First-principles data

## ScCsTeSe (P-3m1, No. 164)
DFT-HSE06 results
theoretical E_gap: 1.11 eV

## olivine-type calcium thiosilicate
PBEsol ΔSCF, scaled to measurement results
estimated energy of the first Ce³⁺ 4f–5d absorption band: 2.78 eV

## Ce4C3N (Pm-3m, No. 221)
DFT-r2SCAN results
density ρ: 7.38 g cm⁻³
decomposition energy (negative if stable): 88 meV atom⁻¹
atomization energy per atom: 6.02 eV atom⁻¹
D(EF): 0.95 per eV per atom

## Cr3O5 (Cmcm, No. 63)
r2SCAN+rVV10 results
density ρ: 4.62 g cm⁻³
decomposition energy (negative if stable): 66 meV atom⁻¹
atomization energy per atom: 5.52 eV atom⁻¹
D(EF): 0.60 per eV per atom

## ZrGaZnN3 (P6_3mc, No. 186)
DFT-HSE06 results
theoretical E_gap: 2.87 eV

## Al3ReTa2 (P6_3/mmc, No. 194)
r2SCAN, from the Fermi surface results
mean intraband plasma frequency: 2.62 eV

## AuLa2 (Pnma, No. 62)
DFT-r2SCAN results
E_form: -0.63 eV atom⁻¹

## PbKCl3 (Pnma, No. 62)
DFT-HSE06 results
theoretical E_gap: 3.63 eV

## CuFe2 (C2/m, No. 12)
DFT-r2SCAN results
remark: the magnetic order is undecided
magnetization M: 1.78 Bohr magnetons per atom

## Sn3LiNaO7 (P-1, No. 2)
DFT-HSE06 results
theoretical smallest direct gap: 4.08 eV

## Zr3N (R-3c), (10-10) surface
DFT-r2SCAN results
workfunction: 3.05 eV

## Mn4SrS5 (R-3m, No. 166)
r2SCAN+rVV10 results
largest local moment: 4.37 μB
volume magnetization μ0M: 0.00 T
lowest energy among non-FM spin configurations, referenced to FM: -77 meV per magnetic atom

## Zn2CdPd3IrLi (Cmme, No. 67), (111) facet
DFT-r2SCAN results
surface energy: 1.34 J/m²

## CaTh4As6O24 (P1, No. 1), V_O (q = 0) center
DFT-r2SCAN results
vacancy-induced Δμ_tot: 0.00 μB

## MgMoN2 (P63/mmc)
derived from HSE06, and from the study of doping limits (r2SCAN, against HSE06's band edges) results
doping-limit window width: 3.37 eV

## LaSb3Se6 (P2_1/m, No. 11), (10-1) facet
RPBE results
RPBE adsorption energy of H: 1.14 eV

## CuHgI3 (C2221)
r2SCAN+rVV10 results
cell volume per atom: 34.4 A^3/atom

## Li2Al2W3TeO16 (P1)
DFT-r2SCAN results
E_form: -2.35 eV atom⁻¹

## Fe3MnSr2As4 (P4_2/mcm, No. 132), (001) facet
DFT-r2SCAN results
surface energy: 0.67 J/m²

## Hf2Ra2Si3O12 (P2_13, No. 198), non-spin-polarized
DFT-r2SCAN results
density ρ: 6.49 g cm⁻³
atomization energy per atom: 6.74 eV atom⁻¹

## TiMo2Au (P4/mmm)
DFT-r2SCAN results
density ρ: 11.27 g cm⁻³
decomposition energy (negative if stable): 29 meV atom⁻¹
atomization energy per atom: 5.08 eV atom⁻¹
D(EF): 0.42 per eV per atom

## Ca3NaSiS3 (Pban, No. 50), V_S (q = 0) center, under sulfur-rich conditions
DFT-r2SCAN results
formation enthalpy: 5.12 eV

## copper(II) chloride (CuCl2) (Cmc2_1, No. 36), (010) facet
r2SCAN+rVV10 results
VBM depth below vacuum (semi-local functional): 7.27 eV
semilocal EA: 6.38 eV

## ZrY3O6 (R-3, No. 148)
DFT-r2SCAN results
B0: 153 GPa